Simulation summary

Crystal & Space group & Case & observed & Method & Calculated minimum direct energy gap [eV] \\
\hline
ordered In₁.₅Al₀.₅O₃ & R3, No. 146 & uniaxial [0001] strain of -2.4%, laterally clamped & - & HSE06@PBE & 3.357 \\
Al₂O₃ & R3m, No. 160 & - & Al2O3 (R-3c): band gap = 9.0 eV & PW91 & 4.227 \\
rutile MgF₂ & - & - & band gap = 12.0 eV & PW91 & 6.762 \\
SnAl2HfO6 & P4/mmm & - & - & PBE & 2.251 \\
MgZn2O3 & P3m1 & +0.75% biaxial strain in the (0001) plane & MgZn2O3 (alloy, P63mc): band gap = 3.99 eV (film, optical transmission) & PBE & 1.205 \\
NaCl-type SnTe & - & - & band gap = 0.3 eV (NaCl type) & HSE06 & 0.195 \\
wurtzite InP & - & - & InP (P63mc): band gap = 1.42 eV (nanostructure, 300 K, photoluminescence) & r2SCAN & 1.098 \\
YSi₂NbO₈ & I4̄, No. 82 & (001)-plane biaxial strain: -3.6% & - & PBE0 & 5.371 \\
cubic diamond (C) & - & - & smallest direct gap = 7.02 eV (diamond, single crystal, 295 K, reflectance) & LDA & 5.640 \\
WSeTe & P6₃mc, No. 186 & - & - & LAK & 1.561 \\
ordered Hg₀.₅Zn₀.₅Se & P3m1, No. 156 & - & - & PBE0 & 1.328 \\
Ga₃PAs₂ & I4̄m2, No. 119 & - & - & r²SCAN0 & 2.290 \\
Li₂SrTaNbO₇ & I4mm, No. 107 & - & - & HSE06@PBE & 4.003 \\
WMoO6 & Pmc21 & +1% uniaxial strain along [010] & - & HSE06 & 3.843 \\
tetragonal PbTiO₃ & P4mm, No. 99 & uniaxial strain ε = +3% along [110] & - & GW (G0W0@PBE) & 4.280 \\
ScTaO₄ & P2₁, No. 4 & (100)-plane biaxial strain: +4.5% & - & GW (G0W0@PBE) & 4.530 \\
Li₂ScBiS₄ & C2/m, No. 12 & - & - & GW (G0W0@PBE) & 3.233 \\
ordered InSe₀.₅S₀.₅ & P3̄m1, No. 164 & (0001)-plane biaxial strain: +0.5% & - & rVV10 & 0.346 \\
calcite-type ScBO₃ & R3̄c, No. 167 & [0001]–[11̄00] shear strain: +2.4% & - & HSEsol & 6.296 \\
Y₂InN₃ & P3̄m1, No. 164 & - & - & PBE & 2.007 \\
fluorite CaF₂ & - & uniaxial strain ε = +1% along [001] & unstrained CaF2 (Fm-3m): smallest direct gap = 12.1 eV (far-UV reflectance) & revPBE+D3(BJ) & 7.533 \\
matlockite (PbFCl) & - & (100)-plane biaxial strain: -3% & unstrained PbFCl (P4/nmm): optical gap = 4.59 eV (single crystal, transmission edge) & LDA & 3.095 \\
α-quartz GeO2 & P3221 & - & band gap = 6.6 eV (hexagonal, quartz type) & PBE & 3.514 \\
AuAlSe₂ & P6₃/mmc, No. 194 & - & - & mBJ & 1.982 \\
Cd4SSeTe2 & Pm & +3% biaxial strain in the (001) plane, other dimensions held & - & r2SCAN & 0.394 \\
Ge2Sc2STe4 & Cm & - & - & HSE03 & 1.467 \\
In2AlP3 & P3m1 & - & - & GLLB-SC & 2.072 \\
BAl₃P₂As₂ & Pmm2, No. 25 & - & - & HSE06@PBE & 1.462 \\
wurtzite AlSb & - & -4.5% biaxial strain parallel to (0001), zero out-of-plane strain & unstrained AlSb (F-43m): smallest direct gap = 2.21 eV (298 K) & PBEsol & 1.497 \\
AgCuHgI₄ & P222, No. 16 & - & - & GFN1-xTB (tight binding) & 2.944 \\
HfZrO₃Te & - & ultrathin sheet, uniaxially strained by +2% along a shortest lattice vector & - & HSE06@PBE & 1.551 \\
zinc blende CdTe & F4̄3m, No. 216 & uniaxial strain ε = -1.2% along [110] & unstrained CdTe (sphalerite, F-43m): band gap = 1.5 eV (at Γ) & revPBE & 0.742 \\